DFT results

TiNi₂Al (Fm-3m) was studied in PBE, where its atomic volume equals 13 Å3/atom.

Within SevenNet-l3i5 (machine-learned potential), NbSnSi4Ge6 (C222) is found to have a bulk modulus B0 of 66 GPa.

Within PBE, CaZrGa₂Si₂ (Imm2) is found to have an enthalpy of formation of -0.4 eV atom⁻¹.

Within LDA, α-tin(II) oxide (P4/nmm) is found to have an electronic DOS in a window of about ±0.2 eV centered on the Fermi energy of 0.051 states/eV per atom.

Within PBEsol, InAlNSb (Cm) (-2% biaxial strain parallel to (010)) is found to have a calculated Eg of 0.0 eV.

Within HSE06, ordered W₀.₅Mo₀.₅Se₂ (P-6m2) is found to have a calculated Eg of 1.3 eV. In experiments on W0.5Mo0.5Se2 (monolayer, P63/mmc), the optical gap is 1.63 eV (monolayer, 12 K, photoluminescence).

Within SevenNet-l3i5 (machine-learned potential), Li₄SrCS (P-6m2) is found to have a lowest zone-centre optic mode frequency (negative when imaginary) of 35.70 1/cm.

ordered Ge₀.₁₂₅Si₀.₈₇₅ (P-43m) (-1.2% biaxial strain parallel to (001)) was studied in PET-MAD-S 1.6 (machine-learned potential), where its energy relative to the unstrained structure equals 2.609 meV/atom and its mean in-plane stress σ∥ (positive = tensile) equals -1.769 GPa.

RuCo (R-3m) (with the lattice vectors of RuIr) was studied in PBEsol, where its electronic DOS in a window of about ±0.2 eV centered on the Fermi energy equals 1.712 states/eV per atom, its Fermi velocity averaged over the Fermi surface equals 3.374 10⁵ m/s, its spin polarization ratio near the Fermi energy equals -18.89 % and its maximum spin magnetic moment on a single atom equals 1.483 μB.

Within SevenNet-l3i5 (machine-learned potential), TiSi₃O₈ (P2/m) is found to have an atomic volume of 9 Å3/atom.

CaGa₂PbO₆ (R-3) (P = 3 GPa) was studied in r2SCAN, where its electron band mass equals 0.40 m_e.

Within PBEsol, ordered Ta₀.₂₅Nb₀.₇₅As₀.₅P₀.₅ (Pmm2) is found to have an electronic DOS in a window of about ±0.2 eV centered on the Fermi energy of 0.168 states/eV per atom.

Within r2SCAN, ordered Sr₀.₅Ca₀.₅TiO₃ (P4mm) (+2.4% biaxial strain parallel to (001)) (remark: doubtful) is found to have an electron band mass of 0.63 m_e.

Within PBEsol, BiAlPAs (Pmm2) (remark: doubtful) is found to have an electronic DOS in a window of about ±0.2 eV centered on the Fermi energy of 0.185 states/eV per atom.

Within PBEsol, PbTiS₃ (Pm-3m) is found to have an atomic volume of 21 Å3/atom.

orthorhombic arsenic was studied in PBE+D3(BJ), where its density ρ equals 5.726 g/cc, its nearest-neighbor distance averaged over all atoms equals 2.489 Å, its length of lattice vector a equals 3.752 Å, its b-axis length equals 10.82 Å, its unit cell dimension c equals 4.280 Å and its As-site bond length averaged over the 3 nearest neighbours equals 2.505 Å. As measured, it has a density of 5.577 g/cm³ (arsenolamprite, calculated from X-ray cell) and a = 3.64, b = 11.09, c = 4.46 Å (orthorhombic black-phosphorus type, X-ray diffraction, on the paper's own axes).

KLiPdBr₄ (Pmmm) was studied in LDA (remark: doubtful), where its mh* (harmonic average over directions) equals 1.291 m_e.

SnSi₅ (P3m1) (+2.4% biaxial strain parallel to (0001)) was studied in HSE06, where its calculated minimum direct energy gap equals 0.853 eV.

ordered Al₀.₅Ga₀.₅P (P3m1) (+2% biaxial strain parallel to (0001)) was studied in PBE+D4, where its mh* (harmonic average over directions) equals 0.276 m_e.

Within WC, monoclinic nickel diphosphide (+1.6% biaxial strain parallel to (100)) (remark: doubtful: the gap is so narrow that the bands may be inverted) is found to have a mh* (harmonic average over directions) of 0.186 m_e.

Within SCC-DFTB (tight binding), lonsdaleite (carbon) (-1% biaxial strain parallel to (0001)) is found to have a mh* (harmonic average over directions) of 0.565 m_e, an energy relative to the unstrained structure of 5.529 meV/atom and a mean in-plane stress σ∥ (positive = tensile) of -16.12 GPa. In the lab, C (diamond, Fd-3m) shows a hole mass of 1.1 m_e (single crystal, 1e+16 carriers per cm³, 300 K, type IIb, p-type, optical).

KRbCd₂O₃ (R-3m) (P = 2 GPa) was studied in r2SCAN, where its calculated Eg equals 0.0 eV.

ordered Sc₀.₅Al₀.₅N (P3m1) was studied in PBEsol, where its atomic volume equals 12 Å3/atom.

BaMg₄Si₃ (P4/mmm) was studied in SevenNet-l3i5 (machine-learned potential), where its elastic constant C44 equals 22.69 GPa, its Voigt-Reuss-Hill Poisson ratio ν_VRH equals 0.308, its vL (polycrystal) equals 5.328 km/s, its transverse wave speed cT in a polycrystalline solid equals 2.805 km/s and its Debye temperature derived from elastic moduli equals 328.1 K.